formula  space group  system  theory  volume [A^3/atom]  measured
BxNi1−xAs (x = 0.867)  F-43m, No. 216  random alloy  DFT-r2SCAN  14.2  -
Bi2(SO4)3 (bismuth(III) sulfate)  R-3, No. 148  -  DFT-r2SCAN  16.9  -
In2Se2.889O0.111  P61, No. 169  random alloy  r²SCAN+rVV10  28.4  -
Ba6PdP  C2/m, No. 12  -  r²SCAN+rVV10  52.1  -
(BixTb1−x)2S3 (x = 0.25)  Pnma, No. 62  random alloy  r²SCAN+rVV10  22.2  -
L12 Fe3Ga  -  -  DFT-r2SCAN  12.1  volume = 12.67 Å³/atom (diffraction)
Mo0.75Cr0.25Te2  P63/mmc  random alloy  r²SCAN+rVV10  25.8  -
Sr2CoTaO6  Fm-3m  -  DFT-r2SCAN  11.7  -
MgGexSi1−xAs2 (x = 0.875)  I-42d, No. 122  random alloy  DFT-r2SCAN  24.5  -
Ta3AlC2 MAX phase  -  -  DFT-r2SCAN  13.2  volume = 13.32 Å³/atom (293 K, diffraction)
RuS (ruthenium monosulfide)  P4/nmm, No. 129  -  r²SCAN+rVV10  17.9  -
NiTe2 (nickel ditelluride)  Pa-3, No. 205  -  DFT-r2SCAN  22.6  NiTe2 (P-3m1): volume = 22.94 Å³/atom (diffraction)
(LaxY1−x)2BiO2 (x = 0.75)  I4/mmm, No. 139  random alloy  DFT-r2SCAN  23.0  -
TlCrTe2  P-3m1, No. 164  -  r²SCAN+rVV10  28.4  -
SnS1.481Te0.519  P-3m1  random alloy  r²SCAN+rVV10  26.1  -
Ag2CdSnSeS3  Cm, No. 8  -  r²SCAN+rVV10  24.9  -
Zr1−xHfx (x = 0.25)  P63/mmc, No. 194  random alloy  DFT-r2SCAN  23.2  -
V3Si0.5Sn0.5  Pm-3n, No. 223  random alloy  DFT-r2SCAN  14.0  -
ScZr5N6  C2/m, No. 12  -  DFT-r2SCAN  11.9  -
Cd0.938Fe0.062Se  P63mc  random alloy  r²SCAN+rVV10  28.0  -
PbxMn1−xSe (x = 0.75)  Fm-3m, No. 225  random alloy  r²SCAN+rVV10  26.8  -
Ti3V2O9  C2/c, No. 15  -  r²SCAN+U  10.4  -
GdYCBr2  P3m1, No. 156  -  r²SCAN+rVV10  24.0  -
Pb0.5Rh0.5O2  P42/mnm  random alloy  DFT-r2SCAN  12.2  -